Simulation summary

Ca18Mg5PtO24 in P-1, No. 2 | PBE0 | net spin moment: 0.00 μB/atom
MgCu3 in R-3m, (01-15) surface | r²SCAN | specific surface energy: 1.39 J m⁻²
CaY2HfCON2 in P4/nmm, No. 129 | r²SCAN | net spin moment: 0.00 μB/atom
VSbO5 in P212121, No. 19 | r²SCAN | net spin moment: 0.00 μB/atom
CeAl31N32 in P-43m, No. 215, neutral nitrogen vacancy | r²SCAN | net moment change per monovacancy (ΔM_vac): 1 μB
2H-tungsten ditelluride in P63/mmc, No. 194 | r²SCAN+rVV10 | rigidity modulus: 32 GPa | modulus of elasticity in tension: 77 GPa [expt.: WTe2 (Pmn21): Young's modulus 149.1 GPa (monolayer)]
PtTe in R-3m, No. 166 | r²SCAN+rVV10 | cell volume per atom: 23.8 Å^3/atom [expt.: volume 22.65 Å³/atom (diffraction)]
TiMnAl in Imma, No. 74 | r²SCAN | heat of formation: -0.32 eV atom⁻¹
Ti3Fe3AlSb3 in Imm2 | r²SCAN | cell volume per atom: 16.0 Å^3/atom
NaGdCd10O8S4 in P1 | r²SCAN (remark: the magnetic order is undecided) | net spin moment: 0.29 μB/atom
Bi31MoAs16SeS31 in Pm, No. 6 | r²SCAN+rVV10 | ρ: 7.16 g/cc | E_compound − E_competing phases: 42 meV per atom | cohesive energy: 3.19 eV atom⁻¹
KSr15MgAl7Nb8O46(O2) in Cm, No. 8 | r²SCAN | ρ: 5.32 g/cc | E_compound − E_competing phases: 38 meV per atom | cohesive energy: 6.21 eV atom⁻¹
CrB-type HfPt | r²SCAN | rigidity modulus: 63 GPa | modulus of elasticity in tension: 169 GPa
Ba23HfN8F24(20-1) surface in Cm, No. 8 | r²SCAN (remark: may be polar) | specific surface energy: 0.30 J m⁻²
Fe2RhAl2 in I4/mmm, No. 139 | r²SCAN | ρ: 7.00 g/cc | E_compound − E_competing phases: 25 meV per atom | cohesive energy: 4.97 eV atom⁻¹ | DOS at EF: 0.52 per eV per atom
MgZnGeSeBrCl3 in Pm, No. 6 | r²SCAN | cell volume per atom: 27.2 Å^3/atom